Calculated properties

Pt4AgPdGe2 (Cm) by PET-OMAD-S (machine-learned potential) → Hill-averaged shear modulus GH 38.73 GPa, Hill Young's modulus EH 108.2 GPa, Poisson's ratio (Hill) 0.397, polycrystalline longitudinal sound velocity 3.814 km s⁻¹, transverse wave speed cT in a polycrystalline solid 1.578 km s⁻¹, θD from the mean sound velocity 214.5 K
CrNaSe2 (P-3m1) by PET-OMat-S (machine-learned potential) → V/N 21.2 Å³ per atom; vs expt.: CrNaSe2 (R-3m): volume 20.50 Å³/atom (300 K, diffraction)
LaNbO6Sr2 (C2/m), on the lattice of Ba2LaNbO6 by DD-r²SCANH → calculated bandgap energy 5.34 eV
Al2As2Ga3N3 (C2), -3% biaxial strain in the (001) plane by r²SCAN → V/N 14.2 Å³ per atom